GFN1-xTB (tight binding) predicts that luzonite AlGa3As4 has an average volume per atom of 23.4 Å³ per atom.

SevenNet-l3i5 (machine-learned potential) gives Ba5CdO6 (space group Pmmm) an average volume per atom of 20.6 Å³ per atom.

DFT (PBE) gives InGaN2 (space group R3m) an average volume per atom of 13.9 Å³ per atom.

PET-OMat-S (machine-learned potential) predicts that hexagonal Li9Ge4 (space group P6_3/mmc, no. 194) has an average volume per atom of 15.7 Å³ per atom. Experimentally, Li9Ge4 (Cmcm) has a volume of 16.61 Å³/atom (diffraction).

DFT (PBE) predicts that cubic gallium phosphide has an average volume per atom of 21.0 Å³ per atom. In experiments on GaP (F-43m), the volume is 20.24 Å³/atom (diffraction).

DFT (PBEsol) gives HfZrTiN3 (space group P3m1) an average volume per atom of 10.9 Å³ per atom.

PW91 gives monoclinic PtPd3Ge2Si2 (space group Pm, no. 6) an average volume per atom of 16.1 Å³ per atom.

DFT (PBE) gives trigonal HgSnNP (space group P3m1, no. 156) an average volume per atom of 21.9 Å³ per atom.

DFT (PBE) gives trigonal GeC4Si3 (space group P3m1, no. 156) an average volume per atom of 11.2 Å³ per atom.

DFT (PBEsol) gives Ga2Al2As3P (space group Pm) an average volume per atom of 22.2 Å³ per atom.

DFT-LDA gives Hg2TeS (space group P-4m2) an average volume per atom of 29.1 Å³ per atom.

DFT (PBE) gives trigonal lanthanum lutetium oxide (space group P3m1, no. 156) an average volume per atom of 14.9 Å³ per atom.

DFT (PBEsol) predicts that monoclinic K8SnSi3O12 (space group Pm, no. 6) has an average volume per atom of 14.9 Å³ per atom.

PBE+D3(BJ) predicts that monoclinic TaNbO2S2 (space group Cm, no. 8) has an average volume per atom of 15.9 Å³ per atom.

DFT (PBEsol) predicts that rhombohedral InScO3 (space group R3c, no. 161) has an average volume per atom of 12.1 Å³ per atom.

MACE-MPA-0 (machine-learned potential) gives orthorhombic ScBi3O4S2 (space group Amm2, no. 38) an average volume per atom of 17.2 Å³ per atom.

PET-MAD-S 1.6 (machine-learned potential) predicts that tetragonal Si3C (space group P-4m2, no. 115) has an average volume per atom of 14.5 Å³ per atom.

PET-OMat-S (machine-learned potential) gives monoclinic YScInN3 (space group C2/m, no. 12) an average volume per atom of 13.2 Å³ per atom.

DFT (PBE) gives orthorhombic GaAl5AsP5 (space group Pmm2, no. 25) an average volume per atom of 21.3 Å³ per atom.

EAM (force field) predicts that cubic Cu3Ni (space group Pm-3m, no. 221) has an average volume per atom of 11.8 Å³ per atom.

r2SCAN meta-GGA gives α-quartz SiO2 (space group P3221) an average volume per atom of 12.7 Å³ per atom. In the lab, it shows a volume of 12.56 Å³/atom (diffraction).

r2SCAN meta-GGA gives L10 PdAu an average volume per atom of 16.2 Å³ per atom.

PET-MAD-S 1.6 (machine-learned potential) gives monoclinic Hf4TiC5 (space group C2/m, no. 12) an average volume per atom of 12.1 Å³ per atom.

DFT (PBEsol) predicts that Pt2Pd2Al3Zn (space group Fmm2) has an average volume per atom of 14.1 Å³ per atom.

MACE-MPA-0 (machine-learned potential) predicts that monoclinic lithium metatitanate (space group C2/c, no. 15) has an average volume per atom of 9.0 Å³ per atom.

PBE+D3(BJ) predicts that 1T-SnSSe has an average volume per atom of 23.9 Å³ per atom.

SevenNet-0 (machine-learned potential) predicts that α-trititanium pentoxide has an average volume per atom of 11.8 Å³ per atom. Experimentally, it has a volume of 10.77 Å³/atom (diffraction).

PET-OMat-S (machine-learned potential) predicts that rhombohedral MnNiTi2O6 (space group R3, no. 146) (remark: not the ground state) has an average volume per atom of 10.8 Å³ per atom.

DFT-LDA gives monoclinic Mg2Hg3ZnTe6 (space group Cm, no. 8) an average volume per atom of 32.0 Å³ per atom.

DFT (PBE) gives FeB-type hafnium monosilicide (space group Pnma, no. 62) an average volume per atom of 17.2 Å³ per atom. In experiments on it, the volume is 16.97 Å³/atom (diffraction).

r2SCAN meta-GGA gives Cd8Zn4Se5S3Te4 (space group P1) an average volume per atom of 27.8 Å³ per atom.

EAM (force field) gives hcp Fe (space group P63/mmc) an average volume per atom of 11.7 Å³ per atom. As measured, Fe (Im-3m) has a volume of 11.78 Å³/atom (diffraction).